Q: What does r2SCAN give for Ba2YO4 (I4/mmm, tetragonal) (on the lattice of Ba2InO4)?
A: The mean distance to the closest neighbouring atom is 2.249 Å and the average distance from the Y site to its 6 nearest neighbors is 2.155 Å.

In experiments on unstrained In2Si2O7 (C2/m), the volume is 11.89 Å³/atom (300 K, diffraction).
Q: What does PET-MAD-S 1.6 (machine-learned potential) give for In2Si2O7 (C2/m, monoclinic) (-1% uniaxial strain along [001])?
A: The volume is 11.9 Å3/atom.

Task: estimate the r2SCAN result for CsRbZnSe (F-43m) (on the lattice of CsRbZnTe).
Answer: mean distance to the closest neighbouring atom 3.815 Å and average distance from the Se site to its 8 nearest neighbors 3.815 Å

Q: What does SevenNet-0 (machine-learned potential) give for Ta4CN (C2/m, monoclinic) (remark: without LO-TO splitting)?
A: The highest optical phonon frequency at Γ is 607 cm-1.